| formula | space group | case | theory | remark | result | observed |
|---|---|---|---|---|---|---|
| hexagonal La2VMoN4 | P-6m2 | - | PET-MAD-S 1.6 (machine-learned potential) | - | modulus of rigidity (Hill average) 107.4 GPa; E_VRH 271.9 GPa; elastic tensor component C11 314.4 GPa; elastic tensor component C12 100.4 GPa; elastic tensor component C13 123.6 GPa; elastic tensor component C33 447.7 GPa | - |
| cuprite Cu2O | - | - | r²SCAN | - | modulus of rigidity (Hill average) 6.01 GPa; E_VRH 17.76 GPa; elastic tensor component C11 137.7 GPa; elastic tensor component C12 119.7 GPa; elastic tensor component C44 4.57 GPa | shear modulus 10.3 GPa (single crystal, ultrasonic), Young's modulus 30.12 GPa (cuprite, 293 K), C11 116.5 GPa (pulse-echo), C12 105 GPa (cuprite, simple cubic, quoted earlier experiment), C44 12.14 GPa (293 K, ultrasonic pulse echo) |
| trigonal Sb2STe2 | P3m1 | - | PET-MAD-S 1.6+D3(BJ) (machine-learned potential) | - | modulus of rigidity (Hill average) 20.55 GPa; E_VRH 51.45 GPa; elastic tensor component C11 76.03 GPa; elastic tensor component C12 22.60 GPa; elastic tensor component C13 21.19 GPa; elastic tensor component C33 41.86 GPa | - |
| orthorhombic Zn5Al3 | F222 | - | PET-OMat-S (machine-learned potential) | - | modulus of rigidity (Hill average) 9.51 GPa; E_VRH 27.18 GPa; isotropic Poisson ratio (VRH) 0.428; polycrystalline longitudinal sound velocity 3.755 km s⁻¹; speed of sound (shear waves, polycrystal) 1.330 km s⁻¹; Debye temperature (elastic) 179.6 K | - |
| rhombohedral KBiO2 | R-3m | - | SevenNet-l3i5 (machine-learned potential) | - | modulus of rigidity (Hill average) 32.29 GPa; E_VRH 82.43 GPa; elastic tensor component C11 130.6 GPa; elastic tensor component C12 45.50 GPa; elastic tensor component C13 30.53 GPa; elastic tensor component C33 91.03 GPa | - |
| tetragonal Ti5Co11 | P4mm | - | MEAM (force field) | - | modulus of rigidity (Hill average) 68.18 GPa; E_VRH 181.9 GPa; elastic tensor component C11 247.6 GPa; elastic tensor component C12 144.3 GPa; elastic tensor component C13 161.8 GPa; elastic tensor component C33 213.5 GPa | - |
| tetragonal HfSi4C5 | I-4m2 | - | PET-MAD-S 1.6+D3(BJ) (machine-learned potential) | doubtful: the cell is unstable against strain in DFT | modulus of rigidity (Hill average) 73.45 GPa; E_VRH 196.3 GPa; elastic tensor component C11 439.6 GPa; elastic tensor component C12 28.79 GPa; elastic tensor component C13 132.2 GPa; elastic tensor component C33 331.3 GPa | - |
| tetragonal Pb5STe4 | I4/mmm | - | PET-MAD-S 1.6 (machine-learned potential) | - | modulus of rigidity (Hill average) 20.30 GPa; E_VRH 52.07 GPa; elastic tensor component C11 67.16 GPa; elastic tensor component C12 44.85 GPa; elastic tensor component C13 7.46 GPa; elastic tensor component C33 105.2 GPa | - |
| orthorhombic AgPtCu2Al8 | C222 | - | MACE-MPA-0 (machine-learned potential) | - | modulus of rigidity (Hill average) 32.93 GPa; E_VRH 90.11 GPa | - |
| monoclinic In4Al2P3As3 | Cm | - | PET-OMat-S (machine-learned potential) | - | modulus of rigidity (Hill average) 31.81 GPa; E_VRH 81.00 GPa | - |
| GeZrO4 | Cmmm | - | SevenNet-l3i5 (machine-learned potential) | - | modulus of rigidity (Hill average) 98.54 GPa; E_VRH 254.6 GPa; isotropic Poisson ratio (VRH) 0.292; polycrystalline longitudinal sound velocity 7.831 km s⁻¹; speed of sound (shear waves, polycrystal) 4.247 km s⁻¹; Debye temperature (elastic) 624.3 K | - |
| Pd2NCl | P-4m2 | on the lattice of Pt2NCl | PET-OMat-S (machine-learned potential) | - | modulus of rigidity (Hill average) 16.76 GPa; E_VRH 47.46 GPa; elastic tensor component C11 143.7 GPa; elastic tensor component C12 38.31 GPa; elastic tensor component C13 79.21 GPa; elastic tensor component C33 197.9 GPa | - |
| rhombohedral In3GaS6 | R3 | - | PET-OMAD-S+D3(BJ) (machine-learned potential) | - | modulus of rigidity (Hill average) 27.82 GPa; E_VRH 75.34 GPa; elastic tensor component C11 138.5 GPa; elastic tensor component C12 77.03 GPa; elastic tensor component C13 57.27 GPa; elastic tensor component C33 121.4 GPa | - |
| Sc7InN8 | R-3m | - | PET-OMat-S (machine-learned potential) | - | modulus of rigidity (Hill average) 134.1 GPa; E_VRH 326.5 GPa; elastic tensor component C11 390.5 GPa; elastic tensor component C12 99.87 GPa; elastic tensor component C13 90.12 GPa; elastic tensor component C33 390.6 GPa | - |
| rhombohedral CaLu2ZrCu4 | R-3m | - | MACE-MPA-0 (machine-learned potential) | - | modulus of rigidity (Hill average) 33.71 GPa; E_VRH 86.65 GPa; elastic tensor component C11 126.7 GPa; elastic tensor component C12 51.69 GPa; elastic tensor component C13 41.96 GPa; elastic tensor component C33 91.30 GPa | - |
| hexagonal Sc4GeAlC2 | P-6m2 | - | SevenNet-l3i5 (machine-learned potential) | - | modulus of rigidity (Hill average) 57.38 GPa; E_VRH 144.0 GPa; elastic tensor component C11 173.4 GPa; elastic tensor component C12 60.91 GPa; elastic tensor component C13 63.73 GPa; elastic tensor component C33 156.3 GPa | - |